DFT results

r2SCAN+U gives orthorhombic Ca2VO3 (Immm, no. 71) a highest magnetic moment on any atom of 2.25 μB, a saturation magnetization of 0.00 T and a FM stabilisation energy against the most favourable competing order of -79 meV per magnetic atom.
r²SCAN predicts that tetragonal Fe8Ir (I4/mmm, no. 139) has a highest magnetic moment on any atom of 2.88 μB, a saturation magnetization of 2.39 T, a modulus of the electron spin polarization P(EF) of 53 % and a FM stabilisation energy against the most favourable competing order of 262 meV per magnetic atom.
r²SCAN predicts that trigonal MgHf3Co8 (P3m1, no. 156) has a highest magnetic moment on any atom of 1.67 μB, a saturation magnetization of 0.73 T, a modulus of the electron spin polarization P(EF) of 46 % and a FM stabilisation energy against the most favourable competing order of 9 meV per magnetic atom.
r²SCAN predicts that orthorhombic Ca2CuCoN2 (Pmmm, no. 47) has a highest magnetic moment on any atom of 1.38 μB, a saturation magnetization of 0.00 T and a FM stabilisation energy against the most favourable competing order of -380 meV per magnetic atom.
r²SCAN gives monoclinic Ni3Pd4 (C2/m, no. 12) a highest magnetic moment on any atom of 1.06 μB, a saturation magnetization of 0.49 T, a modulus of the electron spin polarization P(EF) of 73 % and a FM stabilisation energy against the most favourable competing order of 41 meV per magnetic atom.
r2SCAN+rVV10 gives orthorhombic Y5Hg2Te2 (Cmce, no. 64) a highest magnetic moment on any atom of 0.09 μB, a saturation magnetization of 0.05 T, a modulus of the electron spin polarization P(EF) of 70 % and a FM stabilisation energy against the most favourable competing order of 7 meV per magnetic atom.
r²SCAN predicts that tetragonal RbLa2Mn2O7 (I4/mmm, no. 139) has a highest magnetic moment on any atom of 2.87 μB, a saturation magnetization of 0.00 T, a modulus of the electron spin polarization P(EF) of 0.00 % and a FM stabilisation energy against the most favourable competing order of -7 meV per magnetic atom.
r2SCAN+U gives orthorhombic CuNiMnO4 (Imma, no. 74) a highest magnetic moment on any atom of 2.75 μB, a saturation magnetization of 0.66 T, a modulus of the electron spin polarization P(EF) of 100 % and a FM stabilisation energy against the most favourable competing order of 9 meV per magnetic atom.
r²SCAN predicts that hexagonal ScMnSi (P-62m, no. 189) has a highest magnetic moment on any atom of 3.39 μB, a saturation magnetization of 0.00 T, a modulus of the electron spin polarization P(EF) of 0.00 % and a FM stabilisation energy against the most favourable competing order of -72 meV per magnetic atom.
As measured, CrVO4 (Cmcm) has an ordered moment of 2.1 μB (CrVO4 type, for Cr, neutron diffraction). r²SCAN predicts that CrVO4-III has a highest magnetic moment on any atom of 2.34 μB, a saturation magnetization of 0.00 T and a FM stabilisation energy against the most favourable competing order of -17 meV per magnetic atom.
Experiment gives CaFe3Ti4O12 (Im-3) an ordered moment of 3.78 μB (for Fe, 1.5 K, neutron powder diffraction). r2SCAN+U gives cubic CaFe3Ti4O12 (Im-3, no. 204) (remark: the magnetic order is undecided) a highest magnetic moment on any atom of 3.42 μB, a saturation magnetization of 0.67 T and a FM stabilisation energy against the most favourable competing order of 0.0 meV per magnetic atom.
r²SCAN predicts that tetragonal ErCr4Al8 (I4/mmm, no. 139) (remark: 4f moments left out) has a highest magnetic moment on any atom of 2.87 μB, a saturation magnetization of 0.00 T, a modulus of the electron spin polarization P(EF) of 0.00 % and a FM stabilisation energy against the most favourable competing order of -405 meV per magnetic atom.
Experiment gives CeIrAl4Si2 (P4/mmm) an ordered moment of 1.41 μB (for Ce, at 3.2 K, by neutron diffraction, on a powder). r²SCAN predicts that tetragonal CeIrAl4Si2 (P4/mmm, no. 123) (remark: the magnetic order is undecided) has a highest magnetic moment on any atom of 0.93 μB, a saturation magnetization of 0.00 T, a modulus of the electron spin polarization P(EF) of 0.00 % and a FM stabilisation energy against the most favourable competing order of -1 meV per magnetic atom.
r²SCAN gives trigonal Ca3Ni2Zn2P4 (P-3m1, no. 164) (remark: the magnetic order is undecided) a highest magnetic moment on any atom of 0.21 μB, a saturation magnetization of 0.03 T, a modulus of the electron spin polarization P(EF) of 38 % and a FM stabilisation energy against the most favourable competing order of 3 meV per magnetic atom.
r²SCAN predicts that tetragonal Fe4CoAl5 (P4/mmm, no. 123) has a highest magnetic moment on any atom of 2.47 μB, a saturation magnetization of 0.00 T, a modulus of the electron spin polarization P(EF) of 0.00 % and a FM stabilisation energy against the most favourable competing order of -59 meV per magnetic atom.
When CuV2O6 (P-1) is measured, the ordered moment is 0.7 μB (triclinic, for Cu, 0 K, powder neutron diffraction with NMR extrapolation). HSEsol predicts that triclinic CuV2O6 (P-1, no. 2) (remark: the magnetic order is undecided) has a highest magnetic moment on any atom of 0.75 μB, a saturation magnetization of 0.10 T and a FM stabilisation energy against the most favourable competing order of 0.0 meV per magnetic atom.
r²SCAN gives trigonal BaMnTeO6 (P-31c, no. 163) a highest magnetic moment on any atom of 2.51 μB, a saturation magnetization of 0.00 T and a FM stabilisation energy against the most favourable competing order of -3 meV per magnetic atom.
r2SCAN+U+rVV10 predicts that CaFe2Cl8 (C2/c) has a highest magnetic moment on any atom of 3.87 μB, a saturation magnetization of 0.00 T and a FM stabilisation energy against the most favourable competing order of -5 meV per magnetic atom.
r²SCAN predicts that LaFeTeO6 (P-31c) has a highest magnetic moment on any atom of 3.94 μB, a saturation magnetization of 0.00 T and a FM stabilisation energy against the most favourable competing order of -5 meV per magnetic atom.
r2SCAN+rVV10 gives orthorhombic Pr4GaGe3 (Pmm2, no. 25) (remark: 4f moments left out; the magnetic order is undecided) a highest magnetic moment on any atom of 0.14 μB, a saturation magnetization of 0.00 T and a modulus of the electron spin polarization P(EF) of 7 %.
Measurements on CrSBr (orthorhombic FeOCl-type, Pmmn) find an ordered moment of 3.09 μB (for Cr, 1.8 K, neutron powder diffraction). Measurements on CrSBr (orthorhombic layered van der Waals, Pmmn) find a saturation moment per atom of 0.9167 μB (single crystal, in a saturating field, magnetization). r²SCAN gives cubic CrSBr (F-43m, no. 216) a highest magnetic moment on any atom of 2.82 μB, a saturation magnetization of 0.52 T and a FM stabilisation energy against the most favourable competing order of 2 meV per magnetic atom.
r2SCAN+U predicts that 2H-AgFeO2 (P63/mmc) has a highest magnetic moment on any atom of 4.01 μB, a saturation magnetization of 0.00 T and a FM stabilisation energy against the most favourable competing order of -13 meV per magnetic atom.
r²SCAN predicts that rhombohedral Y6VO12 (R-3, no. 148) has a highest magnetic moment on any atom of 0.16 μB, a saturation magnetization of 0.05 T, a modulus of the electron spin polarization P(EF) of 100 % and a FM stabilisation energy against the most favourable competing order of 13 meV per magnetic atom.
r²SCAN predicts that rhombohedral Ho2Fe17C3 (R-3m, no. 166) (remark: 4f moments left out) has a highest magnetic moment on any atom of 3.00 μB, a saturation magnetization of 1.79 T, a modulus of the electron spin polarization P(EF) of 38 % and a FM stabilisation energy against the most favourable competing order of 142 meV per magnetic atom.
r²SCAN gives orthorhombic TiFe14Al (Cmmm, no. 65) a highest magnetic moment on any atom of 2.82 μB, a saturation magnetization of 2.05 T and a modulus of the electron spin polarization P(EF) of 28 %.
r²SCAN gives Sr2RuTaO6 (P4/mmm) (remark: the magnetic order is undecided) a highest magnetic moment on any atom of 0.65 μB, a saturation magnetization of 0.10 T, a modulus of the electron spin polarization P(EF) of 86 % and a FM stabilisation energy against the most favourable competing order of 0.0 meV per magnetic atom.
r²SCAN gives triclinic NiV3S6 (P-1, no. 2) a highest magnetic moment on any atom of 1.38 μB, a saturation magnetization of 0.21 T and a modulus of the electron spin polarization P(EF) of 100 %.
r²SCAN predicts that Pu2AlSi2 (P4/mbm) has a highest magnetic moment on any atom of 4.93 μB, a saturation magnetization of 0.00 T, a modulus of the electron spin polarization P(EF) of 0.00 % and a FM stabilisation energy against the most favourable competing order of -29 meV per magnetic atom.
r²SCAN gives hexagonal Sc6Ni2Si (P-62m, no. 189) (remark: the magnetic order is undecided) a highest magnetic moment on any atom of 0.11 μB, a saturation magnetization of 0.09 T, a modulus of the electron spin polarization P(EF) of 7 % and a FM stabilisation energy against the most favourable competing order of 3 meV per magnetic atom.
r²SCAN predicts that orthorhombic ScCoSi (Pnma, no. 62) has a highest magnetic moment on any atom of 0.59 μB, a saturation magnetization of 0.00 T, a modulus of the electron spin polarization P(EF) of 0.00 % and a FM stabilisation energy against the most favourable competing order of -6 meV per magnetic atom.
r²SCAN predicts that monoclinic CsCr2Se4 (P2/m, no. 10) (remark: the magnetic order is undecided) has a highest magnetic moment on any atom of 2.85 μB, a saturation magnetization of 0.31 T, a modulus of the electron spin polarization P(EF) of 66 % and a FM stabilisation energy against the most favourable competing order of 1 meV per magnetic atom.
r²SCAN predicts that trigonal Sc2HCl2 (P-3m1, no. 164) (remark: the magnetic order is undecided) has a highest magnetic moment on any atom of 0.12 μB, a saturation magnetization of 0.07 T and a modulus of the electron spin polarization P(EF) of 81 %.